Computed values

YThNi4B4C2 [Cmmm] | r2SCAN | average volume per atom: 11.1 Å³ per atom
monoclinic HfZrN2 [C2/m, #12], carbon atom occupying a nitrogen lattice site (next to 3 Hf and 3 Zr), 25% C doping | LDA (VWN) | density of states within about 0.4 eV of the Fermi energy: 0.282 states/eV per atom
monoclinic NaBS2 [P2_1/c, #14], (110) surface plane, film 8.5 angstroms in thickness | HSE06 | electron affinity: 2.66 eV
Ga2NAs [P3m1], (11-20) surface, 7.1 Å film | PBEsol | computed bandgap energy: 0.61 eV
monoclinic YNbO4 [P2/c, #13], (001) surface plane, film 10.5 angstroms in thickness | WC | IP: 7.20 eV
tetragonal NaLaTi2O6 [I-42m, #121], niobium atom occupying a titanium lattice site, 25% Nb doping | r2SCAN | unit-cell parameter a: 5.475 Å | c lattice constant: 7.881 Å | mean dopant-site bond length (CN = 6): 1.985 Å | relative change in mean atomic volume: 2.471 %
monoclinic Mg4I5Br3 [Cm, #8], 2D form, layer count 1 | r2SCAN+D3(BJ) | average nearest-neighbor distance: 2.781 Å | separation of the outermost nuclei along the surface normal: 3.462 Å | unit-cell parameter a: 8.080 Å | unit-cell edge length b: 13.93 Å
cubic perovskite SrTiO3 | rigid-ion Morse (force field) | average volume per atom: 12.1 Å³ per atom; vs experiment: volume 11.91 Å³/atom (diffraction)
GaAl2N3, slab model of the (010) surface, around 14 Å thick, {110} surface in the parent cubic setting | PBE | IP: 5.60 eV
orthorhombic WMoSi4 [Pmmn, #59] | LDA (remark: doubtful: it includes the strain energy of another functional's geometry) | E_form: -0.50 eV per atom
hexagonal LuAl3 [P6_3/mmc, #194], (0001) surface plane, film 4.6 angstroms in thickness | BLYP (remark: doubtful) | density of states within about 0.2 eV of the Fermi energy: 0.441 states/eV per atom
WTeMoO9 [P3m1] | PBEsol | mass per unit volume: 5.600 g cm⁻³ | average nearest-neighbor distance: 1.892 Å | unit-cell parameter a: 5.363 Å | c lattice constant: 6.564 Å | average distance between W and its 6 nearest neighbours: 1.899 Å | average distance between Te and its 6 nearest neighbours: 1.900 Å
chalcopyrite MgGeP2, (110) surface plane, film 4.1 angstroms in thickness | rev-vdW-DF2 | electron affinity: 4.38 eV
monoclinic Li4Ge4Ta3NbO20 [Pm, #6] | PBEsol | computed bandgap energy: 3.55 eV
orthorhombic Mg4S2SeTe [Imma, #74], arsenic atom occupying a sulfur lattice site (site 1 of 2), substituted fraction x = 1/8 | PBEsol (remark: doubtful) | net spin magnetisation per cell: 0.219 μB | largest atomic spin magnetic moment: 0.062 μB
B1 PbSe, (110) surface plane, film 13.2 angstroms in thickness | PBE | E_surf: 0.28 J m⁻²
bulk Janus 3R-MoSSe, 2D form, 4-layer stack | PBE+D3(BJ) (remark: doubtful) | IP: 3.62 eV
rhombohedral Sr3LaSi8 [R32, #155] | optB88-vdW (remark: doubtful) | density of states within about 0.4 eV of the Fermi energy: 0.352 states/eV per atom
ilmenite-type LiNbO3, neutral niobium-on-lithium antisite defect, 40-atom supercell, elemental reference states | PET-OMat-S (machine-learned potential) | defect formation enthalpy ΔHf: 2.40 eV
fluorite-type CoSi2, gallium atom occupying a silicon lattice site, substituted fraction x = 1/16 | PET-OMat-S (machine-learned potential) | ΔE_sub: 0.61 eV
MgZnSi2O6 [R3], Ge substituting for Si (site 1 of 2), 1 in 8 | HSE06@PBE | computed largest energy gap near the Fermi level: 6.562 eV | computed HOMO-LUMO energy gap ΔEHL: 6.562 eV
rhombohedral CuInSnGeO6 [R3, #146] | SCAN (remark: doubtful: it includes the strain energy of another functional's geometry) | E_form: -1.56 eV per atom
2H-MoTe2, 2D form, 3-layer stack | rev-vdW-DF2 | electron affinity: 4.02 eV; vs experiment: MoTe2 (P63/mmc): electron affinity 4.14 eV (film, 5.6 nm, UPS valence edge combined with the Tauc gap)
WMoO6 [P4mm], F substituting for O (next to 1 Mo), 1 in 24 | PBEsol | ΔE_sub: -1.27 eV
rhombohedral In2GaAlSb4 [R3m, #160], neutral indium vacancy defect (site 1 of 2), 32-atom supercell, elemental reference states | MACE-MPA-0 (machine-learned potential) | defect formation enthalpy ΔHf: 1.35 eV
rhombohedral In3GaO6 [R3, #146] | HSE03 | computed largest energy gap near the Fermi level: 2.758 eV | computed HOMO-LUMO energy gap ΔEHL: 2.758 eV
Al3P2As [Imm2], Pb substituting for Al (next to 1 As and 3 P), 1 in 15 | LDA | unit-cell parameter a: 3.932 Å | unit-cell edge length b: 11.77 Å | c lattice constant: 5.550 Å | mean dopant-site bond length (CN = 4): 2.678 Å | relative change in mean atomic volume: 2.491 %
NbMoS3Se, chlorine atom occupying a sulfur lattice site (site 1 of 3) in a sheet, 16.7% Cl doping | PBE (remark: doubtful: the average over energy may be far from the value at the Fermi level itself, and can even change the other way) | density of states within about 0.4 eV of the Fermi energy: 0.305 states/eV per atom
fcc Co, neutral lattice vacancy, 27-atom supercell, elemental reference states | MACE-MPA-0 (machine-learned potential) | defect formation enthalpy ΔHf: 1.81 eV; vs experiment: Co (fcc, Fm-3m): vacancy formation energy 1.25 eV (polycrystal, 833 to 1333 K, inferred from quenched-in internal friction, attribution to single vacancies uncertain, quenching)
ZnBi2O6 [Pmn21] | PBEsol | G_VRH: 43.06 GPa | aggregate Young's modulus Y (VRH): 111.2 GPa | Poisson's ratio νH in the Hill approximation: 0.291 | vL (polycrystal): 4.274 km s⁻¹ | transverse sound velocity vt of the polycrystalline aggregate: 2.319 km s⁻¹ | ΘD (elastic): 324.8 K
tetragonal Ti2ZrCN2 [I4mm, #107], (110) surface plane, film 4.4 angstroms in thickness | PBEsol | density of states within about 0.2 eV of the Fermi energy: 0.459 states/eV per atom
rutile IrO2, (001) surface plane, film 8.0 angstroms in thickness | MACE-MPA-0 (machine-learned potential) | E_surf: 2.24 J m⁻²